Computed values

## orthorhombic O (Cmcm)
DSH results
strong-absorption onset (α = 10 μm⁻¹): 3.028 eV
reflectivity R(λ = 589 nm): 20.88 %
refractive index at 589 nm: 2.683
imaginary part of the refractive index at 589 nm: 0.000
refractive index at 193 nm: 0.000
imaginary part of the refractive index at 193 nm: 0.145
observed: O2 (solid): refractive index 1.25 (4 K)

## cubic Cr7Ge (Pm-3), -1% biaxial strain in the (111) plane
LDA results
density of electronic states g(E) within roughly 0.2 eV on either side of the Fermi level: 0.977 states/eV per atom

## tetragonal Ba2AuAg3Pb4 (P-4m2)
r2SCAN results
calculated electronic band gap: 0.00 eV

## tetragonal BeAu2F4 (I-42m)
TASK results
calculated electronic band gap: 0.35 eV

## rhombohedral Ca2Ni6SnC (R-3m), -1.2% biaxial strain in the (0001) plane
SevenNet-0 (machine-learned potential) results
total energy per atom referenced to zero strain: 1.715 meV/atom
⟨σ_∥⟩ (tension positive): -1.495 GPa

## monoclinic HfMoSn2S8 (C2/m)
PBEsol results
ΔH_f: -0.70 eV atom⁻¹

## orthorhombic Hf4Zr2FeAs2 (Amm2), -1% uniaxial strain along [010]
HSE06 results
density of electronic states g(E) within roughly 0.2 eV on either side of the Fermi level: 0.498 states/eV per atom
total energy per atom referenced to zero strain: 1.134 meV/atom
axial stress under uniaxial loading (tensile positive): -1.946 GPa

## A15 V3Rh
HSE06 results
remark: doubtful: it includes the strain energy of another functional's geometry
ΔH_f: -0.45 eV atom⁻¹

## VMnCo6 (P-6m2)
rVV10 results
ΔH_f: -0.06 eV atom⁻¹

## C2F3N (Cmc21), at 3 GPa
r²SCAN+D4 results
remark: doubtful
orientationally averaged effective hole mass (harmonic average): 8.858 m0

## C5H5N3Te (P-1)
rVV10 results
orientationally averaged effective hole mass (harmonic average): 2.127 m0

## triclinic C10H8Cl2AgI2N2 (P-1), -1.2% biaxial strain in the (001) plane
r²SCAN+D3(BJ)-ATM results
atomic volume: 13.6 A^3/atom

## simple cubic Bi
LDA results
atomic volume: 33.1 A^3/atom
observed: Bi (R-3m): volume 35.39 Å³/atom (diffraction)

## tetragonal HfCrAl6 (P4/mmm)
PET-OMat-S (machine-learned potential) results
ΔH_f: -0.25 eV atom⁻¹

## rhombohedral Pb2SiC (R3m)
r²SCAN+rVV10 results
atomic volume: 21.4 A^3/atom

## tetragonal MnAl2 (P4/mmm), on the lattice of MnGa2
PET-OMat-S (machine-learned potential) results
VRH shear modulus G: 65.49 GPa
E_Hill: 160.0 GPa
stiffness matrix element C11: 219.6 GPa
stiffness matrix element C12: 4.18 GPa
stiffness matrix element C13: 39.82 GPa
stiffness matrix element C33: 266.5 GPa

## CrAsS4 (C2/m), started as C2
r²SCAN+rVV10 results
maximum local spin moment: 2.821 μB
E − E(C2/m, form 1): 0.000 meV/atom

## orthorhombic HfTi2C (Cmmm)
WC results
density of electronic states g(E) within roughly 0.2 eV on either side of the Fermi level: 0.807 states/eV per atom
mean Fermi speed: 2.801 10⁵ m/s

## orthorhombic Ta2RuPt (Cmmm)
LDA results
density of electronic states g(E) within roughly 0.2 eV on either side of the Fermi level: 0.544 states/eV per atom

## monoclinic BaC2 (C2/m), on the lattice of CaC2
MS2 results
electron effective mass: 0.63 m0

## cubic Ni2SiGe (Fm-3m), at 12 GPa
MACE-MPA-0 (machine-learned potential) results
remark: without LO-TO splitting
highest phonon wavenumber at q = 0 (without LO–TO splitting): 267 cm^-1

## tetragonal Au9ZnGa2 (P4/mmm)
LDA (VWN) results
density of electronic states g(E) within roughly 0.4 eV on either side of the Fermi level: 0.386 states/eV per atom

## α-cristobalite GeO2 (P41212), -2% uniaxial strain along [100]
HSE06+BSE results
binding energy of the first direct exciton: 0.978 eV
RI at 589 nm (incl. excitons): 1.752
observed: unstrained GeO2 (quartz, P3121): refractive index 1.735

## orthorhombic Mg2NiO4 (Imma)
BEEF-vdW results
atomic volume: 10.5 A^3/atom